DFT results

zircon-type yttrium arsenate by GGA-PBE -> volume per atom 14 Å³/atom [measured: volume 12.40 Å³/atom (diffraction)]
HfSiC2 [P3m1], -0.8% biaxial strain in the (0001) plane by GGA-PBEsol -> volume per atom 13 Å³/atom